Simulation summary

- Al2GaInP4 [P-42m]: GGA-PBEsol density 3.499 g/cm³, avg. NN distance r_NN 2.392 Å, lattice parameter along the a axis 5.571 Å, length of lattice vector c 5.542 Å, mean In–neighbor distance (4 nearest neighbors) 2.510 Å, mean Al–neighbor distance (4 nearest neighbors) 2.377 Å
- GeS3Se4Sn3Te, 2D form: HSEsol ionisation energy 6.34 eV
- ordered PtGe0.5Si0.5 (100) [Pmn21], t_film = 5.4 Å: PET-OMat-S (machine-learned potential) surface formation energy 1.18 J m⁻²
- Li2NbO6Os [R3], point defect Pt(Li) (site 1 of 2), 1/8 substitution: PET-OMAD-S (machine-learned potential) energy of substitution 5.60 eV
- N6NbTa3V2 [P321]: PET-OMAD-S (machine-learned potential) V/N 10.6 A^3/atom
- ordered NiGe0.5Si0.5 (010) [Pmc21], t_film = 11.2 Å: PET-OMat-S (machine-learned potential) surface formation energy 1.79 J m⁻²
- ordered W0.5Mo0.5Se2 [Pmma], 2D form, 1-layer-thick film: optB88-vdW ionisation energy 5.36 eV
- BiSbSeTe2 [R3m]: PBEsol+D3 (remark: doubtful: the gap is so narrow that the bands may be crossed or inverted) computed minimum direct band gap 0.059 eV
- BInP2 (11-20) [R3m], t_film = 7.4 Å: GGA-PBE computed minimum direct band gap 0.791 eV
- rutile GeO2 [P42/mnm], (100) surface, 6.6 Å film: GGA-PBEsol E_vac − E_CBM 6.19 eV
- BaSSe (010) [Cc], t_film = 7.2 Å: GGA-PBEsol computed minimum direct band gap 1.106 eV
- Pb4S3O, sheet: GGA-PBE ionisation energy 3.84 eV
- CoMnTiV (110) [P4mm], t_film = 8.3 Å: GGA-PBE E_vac − E_F 4.45 eV
- CdH4MgO4 [C2/m], 2D form, layer count 2: HSE06@PBE computed E_gap 4.10 eV
- AlAsCoNi [Pmc21]: DFT-LDA V/N 12.5 A^3/atom
- iron monoboride [Pnma]: GGA-PBEsol V/N 7.7 A^3/atom [lab value: volume = 8.23 Å³/atom (300 K, diffraction)]
- C2NbSi [P-4m2], point defect N(C), 1/16 substitution: GGA-PBEsol lattice parameter along the a axis 3.165 Å, length of lattice vector c 4.829 Å, average distance from the dopant site to its 4 nearest neighbors 1.985 Å, atomic volume change ΔΩ/Ω_0 -1.078 %
- BiAsO4 [P21/c], neutral O vacancy (site 3 of 4), 24-atom cell: r2SCAN meta-GGA average nearest-neighbor outward relaxation at the defect site -0.223 Å, largest host-atom relaxation distance 0.236 Å
- CoAgCu2Al6 [P3m1], (11-20) surface, 8.3 Å film: GGA-PBEsol E_vac − E_F 4.58 eV
- layered lithium cobaltate, point defect F(i)⁰, supercell of 28 atoms: r2SCAN meta-GGA largest host-atom relaxation distance 0.490 Å
- TlGeF3 [P21/m], sheet, 2 layers: HSE06@PBE computed E_gap 4.39 eV
- C2SiTi (11-20) [P3m1], t_film = 8.1 Å: PET-MAD-S 1.6 (machine-learned potential) surface formation energy 2.15 J m⁻²
- HfMoO5 [Pmn21]: GGA-PBE (remark: doubtful) hole eff. mass (directional harmonic avg.) 3.810 m₀
- PtS8SnZr2 [C2/m], 2D form, 1-layer-thick film: PBE+D3(BJ) E_vac − E_CBM 5.36 eV